First-principles data

Calculations on Tl3(BH4)Cl2 [P3m1] with vdW-DF-cx yield a bulk modulus K of 18 GPa.
With r²SCAN, we obtain for delta-BiB3O6 a bulk modulus K of 148 GPa. In the lab, BiB3O6 (C2) shows a bulk modulus of 38 GPa (high-pressure powder XRD).